Computed values

r2SCAN gives the (111) surface of Y6Al2O (Fm-3m) (5.5 Å film) a surface energy of 1.11 J/m². PBEsol predicts that the (10-10) facet of hexagonal intermetallic YAgAl (P-62m, No. 189) (film thickness 12.4 Å) has a density of states within about 0.2 eV of the Fermi energy of 0.729 states/eV per atom. As measured, TiS3 (P21/m) has a = 4.973, b = 3.405, c = 8.815 Å (powder XRD at room temperature, on the paper's own axes). r2SCAN+rVV10 gives monoclinic titanium trisulfide (P21/m, No. 11) a unit-cell parameter a of 4.996 Å, a unit-cell parameter b of 3.403 Å and a cell parameter along the c axis of 8.817 Å. PET-OMat-S (machine-learned potential) gives a neutral vacant Ni site in tetragonal intermetallic HfNiAl5 (P4/mmm, No. 123) (vs. pure elements, 28 atoms/cell) an E_f of 2.05 eV. r2SCAN gives a substitutional Pb impurity at the Ti site in cubic titanium trialuminide (site fraction 1/8) a density of states within about 0.4 eV of the Fermi energy of 0.523 states/eV per atom. HSE06 gives a neutral Al antisite on the In site (next to 4 Sb) in triclinic Al3 In3 P2 Sb4 (P1, No. 1) (vs. pure elements, 24 atoms/cell) (remark: doubtful: it includes the strain energy of another functional's geometry) an E_f of -0.40 eV. HSE12s predicts that the (110) facet of tetragonal intermetallic SrAg2Al2 (P4/nmm, No. 129) (film thickness 8.8 Å) has a density of states within about 0.2 eV of the Fermi energy of 0.456 states/eV per atom. r2SCAN predicts that a (001) surface slab of intermetallic Fe4Zn3 (approximately 10 Å thick, {100} in cubic notation, with indium replacing the outermost zinc) has a magnetic moment of 1.49 Bohr magnetons per atom. HSE06 gives neutral interstitial B in orthorhombic scandium germanide (ScGe3) (Cmcm, No. 63) (32-atom host supercell) a density of states within about 0.4 eV of the Fermi energy of 0.235 states/eV per atom. r2SCAN gives the (110) facet of tetragonal intermetallic ZrAu (P4/mmm, No. 123) (film thickness 10.7 Å) a density of states within about 0.2 eV of the Fermi energy of 1.166 states/eV per atom. mBEEF gives neutral interstitial Cu in monoclinic Ag5 Cl5 Hg4 P8 (C2/m, No. 12) (vs. pure elements, 44 atoms/cell) (remark: doubtful: it includes the strain energy of another functional's geometry) an E_f of 1.21 eV. PBEsol gives rhombohedral Ca3 Cl1 N7 Ta3 W1 (R3m, No. 160) (dopants far apart) (remark: doubtful: the cells may differ in a second way, such as a distortion that only some of them made, so their differences needn't come from the stated change) an E_int of the pair (< 0 for attraction) of 0.035 eV. HSE06 gives orthorhombic titanium niobium germanide (TiNb2Ge6) (C222, No. 21) a formation energy from the elements of -0.43 eV per atom. MACE-MPA-0 (machine-learned potential) gives a substitutional Ru impurity at the In site (11-fold site) in trigonal intermetallic Ni2In3 (P-3m1, No. 164) (site fraction 1/18) an energy of substitution of 1.26 eV. PBEsol gives the neutral Se self-interstitial in triclinic La6 P2 Se3 Sn1 (P-1, No. 2) (vs. pure elements, 36 atoms/cell) (remark: doubtful: this method may have relaxed the cell to another structure than the given one) an E_f of -0.07 eV. PET-OMat-S (machine-learned potential) gives Li substituting for Pd (site 2 of 3) in La2Pd4AgSi3 (P-4m2) (1 in 16) an energy of substitution of 1.04 eV. SevenNet-0 (machine-learned potential) gives a substitutional Cd impurity at the Pd site (site 6 of 7) in triclinic palladium boride (Pd13B2) (P-1, No. 2) (site fraction 1/26) an energy of substitution of -0.39 eV. HSE06 predicts that the (100) surface of Ti2In3 (P4/m) (10.1 Å film) has a calculated band gap E_g of 0.00 eV. PBEsol gives the (100) surface of CaAg3In (I4mm) (6.2 Å film) a work function Φ of 3.52 eV. PBEsol gives a 2D form of Cl7 Nb3 Te1 a calculated largest E_g near the Fermi energy of 0.781 eV and a calculated HOMO-LUMO energy gap ΔE_HL of 0.781 eV. r2SCAN+D3(BJ) predicts that monoclinic hafnium tantalum titanium selenide (HfTa2TiSe8) (Cm, No. 8) has an average layer-to-layer distance of 6.195 Å. HSE06 predicts that the (001) facet of orthorhombic scandium indium nitride (Sc2InN3) (Cmcm, No. 63) (film thickness 9.1 Å) has a calculated smallest direct gap of 2.643 eV. HISS gives the (110) facet of orthorhombic cesium nickel sulfide (Cs2Ni3S4) (Fmmm, No. 69) (film thickness 10.1 Å) a magnetic moment of 0.11 Bohr magnetons per atom. MS1 gives a substitutional S impurity at the Br site in orthorhombic Br1 Cl3 Ta1 (Immm, No. 71) (site fraction 1/8) a total spin moment per cell of 0.999 Bohr magnetons and a maximum local spin moment of 0.352 Bohr magnetons.